Compound	Space group	Case	experiment	Functional	Remark	Result
scandium indium aluminum nitride (ScInAl2N4)	Cm, monoclinic	-	-	DFT (PBEsol)	without LO-TO splitting	highest-frequency Γ mode without LO–TO splitting 691 1/cm
La2Sn2S3OCl2	Pm, monoclinic	-	-	HSE06 hybrid DFT	-	theoretical E_g 2.0 eV
Ga2Al2BP5	R3m	on the lattice of Ga2Al2BAs5	-	HSE06 hybrid DFT	-	theoretical direct band gap 1.307 eV
iron phosphide (FeP)	I41md, tetragonal	-	-	HSE06 hybrid DFT	doubtful	lowest ω_opt(Γ) (< 0 if imaginary) 144.8 1/cm
CaClI	C2/m, monoclinic	uniaxial strain ε = -3% along [001]	-	evGW0@r²SCAN	-	theoretical direct band gap 7.103 eV
strontium calcium indium oxide (SrCaIn4O8)	F-43m, cubic	-	-	r2SCAN meta-GGA	-	conduction-band effective mass 0.31 m_0
LiSr2NS	P4/mmm, tetragonal	-	-	DFT-LDA	-	lowest ω_opt(Γ) (< 0 if imaginary) 23.77 1/cm
YLuCo2 intermetallic	Pm, monoclinic	-	-	DFT (PBEsol)	-	atomic volume 19 Å³ per atom
NaGaGeS4	I-4, tetragonal	-	-	DFT-LDA	-	conduction-band effective mass 0.40 m_0
magnesium gold aluminum telluride (Mg2AuAlTe4)	I-42m, tetragonal	-	-	DFT (PBEsol)	-	single-crystal elastic constant C13 38.21 GPa; single-crystal elastic constant C33 57.50 GPa; single-crystal elastic constant C44 17.84 GPa; ν_VRH 0.355; isotropic aggregate V_P 3.511 km s⁻¹; transverse acoustic velocity v_T in polycrystalline form 1.664 km s⁻¹
CaAgGa3	I-4m2	on the lattice of CaMgGa3	-	DFT (PBEsol)	-	e-ph resistivity at 300 K (I ∥ ab) 16.23 μΩ-cm; c-axis ρ_e-ph at 300 K 17.75 μΩ-cm; total EPC strength λ 0.433; electronic mean free path at T = 300 K 8.856 nm
scandium silver selenide (ScAgSe2)	P-3m1, trigonal	-	-	PBE0	-	theoretical E_g 2.2 eV
TaVNi2Al2	P-4m2	-	-	r2SCAN meta-GGA	-	formation energy per atom -0.3 eV per atom
chalcopyrite CuGaS2	-	uniaxial strain ε = -1% along [110]	unstrained CuGaS2 (chalcopyrite, I-42d): band gap = 2.4 eV	HSE06 hybrid DFT	-	theoretical direct band gap 2.166 eV; total energy per atom referenced to zero strain 0.606 meV per atom; σ_uniaxial (tensile > 0) -1.022 GPa
HfRh3	R-3m	-	HfRh3 (Cu3Au type, Pm-3m): band gap = 0 eV (a metal, no gap)	r2SCAN meta-GGA	-	theoretical E_g 0.0 eV
Cs3Au2Cl2Br3	I4/mmm	-	-	r2SCAN meta-GGA	-	atomic volume 37 Å³ per atom
AgAlSiTe4	I-4, tetragonal	-	-	r²SCAN+D4	-	formation energy per atom -0.3 eV per atom
Al2B3As3Sb2	Imm2, orthorhombic	-	-	MACE-MPA-0 (machine-learned potential)	doubtful: it relaxed to a cell whose proportions differ from the given one's by over 8%	atomic volume 19 Å³ per atom
cesium lead zinc sulfide (Cs2PbZn2S4)	C2/m, monoclinic	-	-	r2SCAN meta-GGA	-	a-axis length 15.96 Å; b-axis lattice constant 4.097 Å; c-axis lattice parameter 8.165 Å; density ρ 4.843 g/cm³; average nearest-neighbour interatomic distance 2.659 Å; cell angle beta (conventional cell) 109.9 °
Ca5Ga intermetallic	P4/mmm, tetragonal	-	-	AM05	-	formation energy per atom -0.1 eV per atom
Sr2Ir	Fm-3m	-	-	HSE06 hybrid DFT	-	atomic volume 32 Å³ per atom
AuCu2Zn intermetallic	P4/mmm, tetragonal	-	-	optB88-vdW	-	electronic DOS in a window of about ±0.2 eV centered on the Fermi energy 0.305 states/eV per atom; average band velocity magnitude at E_F 9.318 10⁵ m/s
beta-Ga2O3	C2/m	+3% biaxial strain in the (010) plane	unstrained Ga2O3 (beta, monoclinic, C2/m): highest zone-centre phonon = 767.3 cm⁻¹ (293 K, polarized micro-Raman)	r2SCAN meta-GGA	without LO-TO splitting	highest-frequency Γ mode without LO–TO splitting 710 1/cm
LaZrN2	R-3m	-	-	rev-vdW-DF2	-	formation energy per atom -1.8 eV per atom
barium strontium ruthenium phosphide (BaSrRu4P4)	Cmmm, orthorhombic	-	-	r²SCAN+SOC	-	formation energy per atom -1.1 eV per atom
RbCs2Bi intermetallic	Fm-3m, cubic	-	-	r²SCAN+D3(BJ)	-	atomic volume 49 Å³ per atom
MnZnP2O7	C2, monoclinic	-	-	HSE06 hybrid DFT	-	largest atomic spin magnetic moment 4.613 μ_B
Ta3Mo4 intermetallic	R-3m, rhombohedral	-	-	r2SCAN meta-GGA	-	atomic volume 17 Å³ per atom
silver tin antimonide (Ag2SnSb2)	R-3m, rhombohedral	fixed Au2SnSb2 cell	-	HLE17	-	electronic DOS in a window of about ±0.2 eV centered on the Fermi energy 0.475 states/eV per atom
RbCO3	R-3c, rhombohedral	-	RbCO3 (P21/c): volume = 15.37 Å³/atom (diffraction)	DFT (PBEsol)	-	atomic volume 20 Å³ per atom
La6P2Se3S	C2, monoclinic	-	-	HSEsol	-	theoretical E_g 0.0 eV
SnSi4Ge2C	Pm, monoclinic	under biaxial strain of +1% in the (001) plane	-	optPBE-vdW	-	atomic volume 20 Å³ per atom